[GGA-PBE] KBa4Sb3O (#140), (010) biaxial strain, ε = -2.25%: volume = 36.0 Å^3/atom
[GGA-PBEsol] TaSbO5 (#10), (001) biaxial strain, ε = +1.2%: volume = 12.5 Å^3/atom
[SevenNet-l3i5 (machine-learned potential)] Hf3NbS8 (P-4m2): volume = 20.4 Å^3/atom
[GGA-PBEsol] K2SrNiN6O12 (#202): volume = 12.8 Å^3/atom [observed: volume = 13.18 Å³/atom (diffraction)]
[PBE+U] Y3Sb3V2O14 (C2): volume = 12.7 Å^3/atom
[MACE-MPA-0+D3(BJ) (machine-learned potential)] Al2SeS (#160), pressure: 1.5 GPa: volume = 22.5 Å^3/atom
[MEAM (force field)] MnFeNi (#156): volume = 11.7 Å^3/atom
[GGA-PBEsol] GeTiO4 (#149): volume = 21.4 Å^3/atom
[PET-MAD-S 1.6 (machine-learned potential)] indium tantalate (#65), (100) biaxial strain, ε = +1%: volume = 12.5 Å^3/atom [observed: unstrained InTaO4 (P2/c): volume = 11.98 Å³/atom (diffraction)]
[SevenNet-0 (machine-learned potential)] stishovite (SiO2) (P42/mnm): volume = 8.0 Å^3/atom [observed: volume = 7.79 Å³/atom (diffraction)]
[GFN1-xTB (tight binding)] WSSe (#187): volume = 17.9 Å^3/atom
[vdW-DF] ScGe2SbS5 (#156): volume = 23.7 Å^3/atom